According to r2SCAN, Pb5ZnS6 (space group P-3m1, No. 164) has a hole effective mass mh* harmonically averaged over directions of 0.176 m_e.
At the PBEsol level, KCuF2 (space group R-3m, No. 166) shows a polycrystalline shear modulus in the Voigt-Reuss-Hill approximation of 4.89 GPa, a VRH-averaged elastic modulus E of 13.71 GPa, a C11 of 22.89 GPa, a C12 of 15.44 GPa and a C13 of 26.09 GPa.
According to r2SCAN, ordered MgSn0.5Ge0.5P2 (space group I-4, No. 82) has a lowest q = 0 optical phonon frequency ν_opt (minus sign if imaginary) of 101.4 cm^-1, a lattice thermal conductivity at 300 K, averaged over x, y and z of 18.18 W/m·K, a lattice thermal conductivity perpendicular to the c axis at 300 K of 17.56 W/m·K, a κph ∥ c at 300 K of 19.44 W/m·K and an average κL at 300 K (isotopically pure) of 19.21 W/m·K.
At the rev-vdW-DF2 level, 2H-tantalum disulfide (+3% uniaxial strain along [1-100], other dimensions held) shows a density of states within about 0.2 eV of the Fermi energy of 0.824 states/eV per atom, a strain energy Es of 10.75 meV per atom and a uniaxial stress σ (positive in tension) of 5.821 GPa.
At the PBEsol+DMFT level, LaNiO3 (space group Imma) shows a calculated band gap Eg of 0.00 eV. Measurements on LaNiO3 (R-3c) find a band gap of 0 eV (a metal, no gap).
According to PBEsol, scheelite-type HfSiO4 (space group I41/a) (+2.4% biaxial strain in the (110) plane, other dimensions held) has a strain energy Es of 18.43 meV per atom and an average in-plane stress (σxx + σyy)/2 (tensile > 0) of 11.97 GPa.
According to PBEsol, A-type yttrium oxide (space group P-3m1, No. 164) (+2.4% biaxial strain in the (0001) plane, other dimensions held) has a strain energy Es of 17.74 meV per atom and an average in-plane stress (σxx + σyy)/2 (tensile > 0) of 8.714 GPa.
According to mTASK, Ga5AlN6 (space group Cmmm, No. 65) has a CBM effective mass of 0.24 m_e.
At the PBEsol level, Fe2Pd4CuPt (space group Cmmm, No. 65) (at 8 GPa) (remark: without LO-TO splitting) shows a highest phonon wavenumber at q = 0 (without LO–TO splitting) of 271 cm^-1.
According to HSE06, Ga4AlNSb4 (space group R3m, No. 160) has a formation energy per atom of 0.03 eV atom⁻¹.
According to LAK, Ta3Pt4 (space group I4/mmm, No. 139) has a density of states within about 0.2 eV of the Fermi energy of 0.402 states/eV per atom.
At the r2SCAN level, BaCdPt2Al (space group I-4m2, No. 119) (on the lattice of BaCdPt2In) (remark: without LO-TO splitting) shows a highest phonon wavenumber at q = 0 (without LO–TO splitting) of 190 cm^-1.
According to r2SCAN, Zr2PtNiGe2 (space group R3m, No. 160) (remark: without LO-TO splitting) has a highest phonon wavenumber at q = 0 (without LO–TO splitting) of 241 cm^-1.
According to PBEsol, La2Sc3P4As (space group Imm2) (+1.6% biaxial strain in the (010) plane) has a volume of 22.5 A^3/atom.
At the r2SCAN level, Hf2CdC (space group R-3m) shows a formation energy per atom of -0.68 eV atom⁻¹.
According to r2SCAN, Ti4NiCu3 (space group P4mm) has a density of states within about 0.2 eV of the Fermi energy of 0.609 states/eV per atom.
At the rev-vdW-DF2 level, CuAlSeS (space group Cc, No. 9) (remark: doubtful: it includes the strain energy of another functional's geometry) shows an energy relative to the composition-weighted average of CuAlSe2 and CuAlS2 in their I-42d forms of 5.143 meV per atom.
At the r2SCAN level, Cu5Ga (space group Cmmm, No. 65) (+2% biaxial strain in the (001) plane) (remark: doubtful) shows a strain energy Es of 4.426 meV per atom.
According to BEEF-vdW, MgScCu2Ga2 (space group P-3m1, No. 164) has a density of states within about 0.2 eV of the Fermi energy of 0.467 states/eV per atom.
At the PET-OMAD-S (machine-learned potential) level, BaSrAuSb (space group F-43m, No. 216) (remark: without LO-TO splitting) shows a highest phonon wavenumber at q = 0 (without LO–TO splitting) of 109 cm^-1.
At the r2SCAN level, manganese carbodiimide (space group P-6m2, No. 187) shows a S-wave velocity of the polycrystalline material of 3.017 km/s and an elastic Debye temperature θD of 449.0 K.
According to PET-OMAD-S (machine-learned potential), ordered Si0.5Ge0.25Sn0.25 (space group P3m1, No. 156) has a formation energy per atom of 0.10 eV atom⁻¹.
According to SevenNet-l3i5 (machine-learned potential), BeAuVO4 (space group I-4, No. 82) (remark: without LO-TO splitting) has a highest phonon wavenumber at q = 0 (without LO–TO splitting) of 807 cm^-1.
According to r2SCAN, HfPd6Zn (space group P4/mmm, No. 123) (+1.5% biaxial strain in the (001) plane, other dimensions held) (remark: without LO-TO splitting) has a highest phonon wavenumber at q = 0 (without LO–TO splitting) of 194 cm^-1.
At the LDA level, CsSnTe2S (space group P1, No. 1) shows a CBM effective mass of 0.22 m_e.
At the PET-OMat-S (machine-learned potential) level, BaPt4Cd (space group F-43m, No. 216) (on the lattice of BaPt4In) shows a lowest q = 0 optical phonon frequency ν_opt (minus sign if imaginary) of 55.32 cm^-1.
At the PBEsol level, Ca4PBr5 (space group C2/m, No. 12) shows an elastic Debye temperature θD of 215.1 K.
At the PET-MAD-S 1.6 (machine-learned potential) level, HgZn5S6 (space group C222, No. 21) shows a volume of 20.6 A^3/atom.
At the HSE06 level, ordered NaHgTe0.5Se0.5 (space group C2/m, No. 12) (remark: doubtful: it relaxed to a cell whose proportions differ from the given one's by over 8%) shows a calculated band gap Eg of 1.95 eV.
According to PET-OMat-S (machine-learned potential), AcKSe2 (space group R-3m, No. 166) has a formation energy per atom of -1.81 eV atom⁻¹.
According to SCAN+rVV10, ordered Mg0.4Hg0.4Zn0.2S (space group I-4m2, No. 119) (remark: doubtful: it includes the strain energy of another functional's geometry) has a formation energy per atom of -0.94 eV atom⁻¹.
According to r2SCAN, Hg2SeTe (space group P3m1) (at 0.5 GPa) has a calculated band gap Eg of 0.00 eV.